Within BEEF-vdW, SeAt (#2) (remark: without LO-TO splitting) is found to have a top zone-centre optical mode of 238 1/cm.

Within r²SCAN, Cs3AuBr2 (#71) is found to have a volume of 48.7 A^3/atom.

K2NaRhF6 (Fm-3m) was studied in GGA-PBEsol, where its volume equals 14.5 A^3/atom. Measurements on it find a volume of 14.62 Å³/atom (diffraction).

NaIrSe2 (R-3m) was studied in PET-OMAD-S (machine-learned potential), where its E_form equals -0.59 eV/atom.

BeMg3S3Se (#160) was studied in PET-OMat-S (machine-learned potential), where its Voigt–Reuss–Hill shear modulus equals 17.97 GPa, its modulus of elasticity (Hill average) equals 48.70 GPa, its C11 equals 78.80 GPa, its C12 equals 44.18 GPa, its C13 equals 36.61 GPa and its C33 equals 116.2 GPa.

Pb2CdO2I2 (C2/m) was studied in B3LYP, where its theoretical band gap equals 3.51 eV.

InSb3STe5 (#6) (on the lattice of BiSb3STe5) was studied in r²SCAN+D3(BJ), where its frequency of the lowest Γ-point optical mode (negative values denote imaginary frequencies) equals 32.27 1/cm.

Within rev-vdW-DF2, Pb3As4 (P-43m) is found to have a B0 of 29 GPa.

V3Ru (Immm) was studied in r²SCAN, where its electronic DOS in a window of about ±0.2 eV centered on the Fermi energy equals 0.614 states/eV per atom, its mean carrier speed at the Fermi energy equals 4.429 10⁵ m/s, its direction-averaged Drude plasma frequency equals 5.638 eV and its bulk resistivity × MFP, directional mean equals 8.634 10⁻¹⁶ Ω m².

Within LDA, YAgTe2 (P3m1) is found to have a theoretical min. direct gap of 1.440 eV.

Within LDA, ordered MgS0.5Se0.5 (#156) is found to have an energy per atom referenced to the R-3m structure of 59.61 meV atom⁻¹.

NbRhSi (#216) was studied in GGA-PBEsol, where its hole effective mass mh* harmonically averaged over directions equals 0.390 m_e, its Voigt–Reuss–Hill shear modulus equals 81.51 GPa, its modulus of elasticity (Hill average) equals 215.4 GPa, its C11 equals 281.2 GPa and its C12 equals 160.9 GPa.